1. ZnIn2Se4 (Aem2), -1.2% biaxial strain in the (001) plane: revPBE computed Eg^dir 1.085 eV; vs experimental value: unstrained ZnIn2Se4 (alloy, I-42m): smallest direct gap 1.82 eV